DFT results

crystal & space group & case & measured & functional & result \\
\hline
monoclinic WMo & P2₁/m, No. 11 & - & - & DFT-PBEsol & mass per unit volume 14.97 g/cm³; average nearest-neighbor distance ⟨dNN⟩ 2.715 Å; a 2.719 Å; length of lattice vector b 4.452 Å; c-axis lattice parameter 5.206 Å; angle between the a and c axes of the conventional cell 100.0 deg \\
hexagonal HfMoN₂ & P-6m2, No. 187 & - & - & DFT-PBEsol & mass per unit volume 11.70 g/cm³; average nearest-neighbor distance ⟨dNN⟩ 2.189 Å; a 2.928 Å; c-axis lattice parameter 5.780 Å; average Mo-site bond length (6 nearest neighbors) 2.152 Å \\
trigonal YAl₂Si₂ & P-3m1, No. 164 & - & a = 4.195, c = 6.581 Å (powder, X-ray diffraction) & DFT-PBEsol & mass per unit volume 3.374 g/cm³; average nearest-neighbor distance ⟨dNN⟩ 2.579 Å; a 4.174 Å; c-axis lattice parameter 6.493 Å; average Y-site bond length (6 nearest neighbors) 2.933 Å \\
AlRh & R-3m & - & AlRh (Pm-3m): density 8.1 g/cm³ (X-ray) & DFT-PBEsol & mass per unit volume 8.215 g/cm³; average nearest-neighbor distance ⟨dNN⟩ 2.574 Å; average bond length from Al to its 8 closest atoms 2.574 Å \\
hexagonal ZrWGe₂ & P-6m2, No. 187 & - & - & DFT-r2SCAN & mass per unit volume 9.424 g/cm³; average nearest-neighbor distance ⟨dNN⟩ 2.571 Å; a 3.937 Å; c-axis lattice parameter 5.517 Å; average Ge-site bond length (7 nearest neighbors) 2.636 Å \\
B2 RuAl & Pm-3m & - & density 7.95 g/cm³ (B2), a = 2.992 Å (diffraction) & DFT-PBEsol & mass per unit volume 8.068 g/cm³; average nearest-neighbor distance ⟨dNN⟩ 2.577 Å; a 2.976 Å; average Al-site bond length (12 nearest neighbors) 2.710 Å \\
cubic ScCuSn & F-43m, No. 216 & - & - & DFT-PBEsol & mass per unit volume 6.487 g/cm³; average nearest-neighbor distance ⟨dNN⟩ 2.663 Å; a 6.150 Å; average Cu-site bond length (8 nearest neighbors) 2.663 Å \\
cubic HfCu₂In & Fm-3m, No. 225 & - & a = 6.351 Å (single crystal, single-crystal X-ray diffraction) & DFT-PBEsol & mass per unit volume 11.11 g/cm³; average nearest-neighbor distance ⟨dNN⟩ 2.733 Å; a 6.311 Å; average Hf-site bond length (8 nearest neighbors) 2.733 Å \\
cubic sodium sulphide & - & - & density 1.86 g/cm³ (printed as specific gravity), a = 6.526 Å (antifluorite) & DFT-PBEsol & mass per unit volume 1.882 g/cm³; average nearest-neighbor distance ⟨dNN⟩ 2.817 Å; a 6.506 Å; average S-site bond length (8 nearest neighbors) 2.817 Å \\
tetragonal sodium plumbite & I4/mmm, No. 139 & - & - & DFT-PBEsol & mass per unit volume 5.934 g/cm³; average nearest-neighbor distance ⟨dNN⟩ 2.247 Å; a 3.357 Å; c-axis lattice parameter 14.16 Å; average Pb-site bond length (2 nearest neighbors) 2.149 Å \\
cubic cadmium selenide & F-43m, No. 216 & -1% equibiaxial strain in (001) & unstrained CdSe (zinc blende, F-43m): density 5.66 g/cm³ & DFT-PBEsol & mass per unit volume 5.684 g/cm³; average nearest-neighbor distance ⟨dNN⟩ 2.629 Å; distance from selenium to the closest atom in its first coordination shell 2.629 Å; longest Se bond length in the first coordination shell 2.629 Å; out-of-plane strain ε⊥ for the (001) orientation 1.433 % \\
rutile germania & - & starting from orthorhombic Pnnm & density 6.239 g/cm³ (tetragonal, 298 K), a = 4.396 Å (298 K, X-ray powder diffraction) & DFT-PBEsol & mass per unit volume 6.135 g/cm³; average nearest-neighbor distance ⟨dNN⟩ 1.885 Å; a 4.430 Å; c-axis lattice parameter 2.886 Å; minimum pair distance r_min around Ge sites 1.885 Å \\
rhombohedral InAlN₂ & R3m, No. 160 & - & - & DFT-PBEsol & mass per unit volume 5.468 g/cm³; average nearest-neighbor distance ⟨dNN⟩ 1.951 Å; a 3.301 Å; c-axis lattice parameter 16.39 Å; average In-site bond length (4 nearest neighbors) 2.117 Å \\
Cu2SiO3 & Cmc21 & - & - & DFT-PBEsol & mass per unit volume 4.772 g/cm³; average nearest-neighbor distance ⟨dNN⟩ 1.711 Å; a 10.87 Å; length of lattice vector b 5.184 Å; c-axis lattice parameter 5.021 Å; average Cu-site bond length (4 nearest neighbors) 2.242 Å \\
tetragonal CaCu₂ & I4/mmm, No. 139 & - & - & DFT-PBEsol & mass per unit volume 5.287 g/cm³; average nearest-neighbor distance ⟨dNN⟩ 2.607 Å; a 3.294 Å; c-axis lattice parameter 9.680 Å; average Ca-site bond length (10 nearest neighbors) 3.020 Å \\
cubic magnesium silicide & - & ε_[110] = -1.5%, uniaxial & unstrained Mg2Si (fluorite, Fm-3m): density 1.94 g/cm³ (293 K) & DFT-PBEsol & mass per unit volume 2.037 g/cm³; average nearest-neighbor distance ⟨dNN⟩ 2.716 Å; distance from magnesium to the closest atom in its first coordination shell 2.716 Å; longest Mg bond length in the first coordination shell 2.741 Å; mean transverse strain ε_trans 0.280 % \\
rhombohedral RbO₃I & R3m, No. 160 & - & density 4.56 g/cm³, a = 4.52 Å (perovskite, pseudocubic one-formula cell) & DFT-PBEsol & mass per unit volume 4.842 g/cm³; average nearest-neighbor distance ⟨dNN⟩ 2.077 Å; a 6.300 Å; c-axis lattice parameter 7.794 Å; average I-site bond length (3 nearest neighbors) 1.835 Å \\
hexagonal CaZn₅ & P6/mmm, No. 191 & - & a = 5.39, c = 4.22 Å (D2d) & DFT-PBEsol & mass per unit volume 6.054 g/cm³; a 5.295 Å; c-axis lattice parameter 4.146 Å; avg. 1NN shell distance (Zn site) 2.600 Å \\
zircon-type lutetium orthophosphate & - & - & density 6.53 g/cm³, a = 6.79, c = 5.956 Å (298 K, diffraction) & DFT-PBEsol & mass per unit volume 6.524 g/cm³; average nearest-neighbor distance ⟨dNN⟩ 1.665 Å; a 6.796 Å; c-axis lattice parameter 5.952 Å; average Lu-site bond length (8 nearest neighbors) 2.295 Å \\
tetragonal ZrPt₂Si₂ & I4/mmm, No. 139 & - & - & DFT-PBEsol & mass per unit volume 11.30 g/cm³; average nearest-neighbor distance ⟨dNN⟩ 2.472 Å; a 3.937 Å; c-axis lattice parameter 10.19 Å; average Pt-site bond length (4 nearest neighbors) 2.428 Å \\
trigonal AgCuIn₃ & P3m1, No. 156 & - & - & DFT-PBEsol & mass per unit volume 8.302 g/cm³; average nearest-neighbor distance ⟨dNN⟩ 2.774 Å; a 4.558 Å; c-axis lattice parameter 5.736 Å; avg. 1NN shell distance (In site) 3.020 Å \\
rhombohedral MgCaO₂ & R-3m, No. 166 & - & - & DFT-PBEsol & mass per unit volume 3.504 g/cm³; average nearest-neighbor distance ⟨dNN⟩ 2.219 Å; a 3.184 Å; c-axis lattice parameter 15.61 Å; average Ca-site bond length (6 nearest neighbors) 2.323 Å \\
rhombohedral ZnCSe₃ & R-3c, No. 167 & - & - & DFT-r2SCAN & mass per unit volume 5.097 g/cm³; average nearest-neighbor distance ⟨dNN⟩ 2.013 Å; a 6.099 Å; c-axis lattice parameter 19.07 Å; avg. 1NN shell distance (Se site) 1.851 Å \\
kotulskite (palladium monotelluride) & - & - & density 9.18 g/cm³ (kotulskite, nickeline type), a = 4.152, c = 5.671 Å (NiAs-type hexagonal, powder X-ray diffraction) & DFT-PBEsol & mass per unit volume 9.235 g/cm³; average nearest-neighbor distance ⟨dNN⟩ 2.782 Å; a 4.158 Å; c-axis lattice parameter 5.621 Å; average Pd-site bond length (6 nearest neighbors) 2.782 Å \\
cubic KNa₃H₄ & Pm-3m, No. 221 & - & - & DFT-PBEsol & mass per unit volume 1.440 g/cm³; average nearest-neighbor distance ⟨dNN⟩ 2.528 Å; a 5.056 Å; average bond length from Na to its 6 closest atoms 2.528 Å; average bond length from K to its 6 closest atoms 2.528 Å \\
cubic aluminum arsenide & - & ε_[001] = -1.6%, uniaxial & unstrained AlAs (F-43m): density 3.7 g/cm³ & DFT-PBEsol & mass per unit volume 3.710 g/cm³; average nearest-neighbor distance ⟨dNN⟩ 2.456 Å; distance from arsenic to the closest atom in its first coordination shell 2.456 Å; longest As bond length in the first coordination shell 2.456 Å; mean transverse strain ε_trans 0.549 % \\
trigonal Ti₂NbCN₂ & P3m1, No. 156 & - & - & DFT-PBEsol & mass per unit volume 6.389 g/cm³; average nearest-neighbor distance ⟨dNN⟩ 2.125 Å; a 3.036 Å; c-axis lattice parameter 7.445 Å; average Ti-site bond length (6 nearest neighbors) 2.125 Å \\
CdSnS2 & R3m & - & - & DFT-PBEsol & mass per unit volume 4.337 g/cm³; average nearest-neighbor distance ⟨dNN⟩ 2.573 Å; a 4.077 Å; c-axis lattice parameter 23.56 Å; average Sn-site bond length (4 nearest neighbors) 2.804 Å \\
tetragonal IrPtAg₂ & P4/mmm, No. 123 & - & - & DFT-PBEsol & mass per unit volume 16.14 g/cm³; average nearest-neighbor distance ⟨dNN⟩ 2.707 Å; a 2.707 Å; c-axis lattice parameter 8.465 Å; average Ag-site bond length (12 nearest neighbors) 2.805 Å \\
cubic Mo₃Ti & Pm-3n, No. 223 & - & - & DFT-PBEsol & mass per unit volume 8.984 g/cm³; average nearest-neighbor distance ⟨dNN⟩ 2.568 Å; a 4.988 Å; average Ti-site bond length (12 nearest neighbors) 2.788 Å \\
Al5BN6 & P31m & - & - & DFT-PBEsol & mass per unit volume 3.311 g/cm³; average nearest-neighbor distance ⟨dNN⟩ 1.762 Å; a 5.247 Å; c-axis lattice parameter 4.832 Å; average bond length from Al to its 4 closest atoms 1.891 Å; average bond length from B to its 4 closest atoms 1.625 Å \\
W3Re2 & R-3m & - & - & DFT-PBEsol & mass per unit volume 20.09 g/cm³; average nearest-neighbor distance ⟨dNN⟩ 2.679 Å; a 4.420 Å; c-axis lattice parameter 13.54 Å; average Re-site bond length (8 nearest neighbors) 2.722 Å \\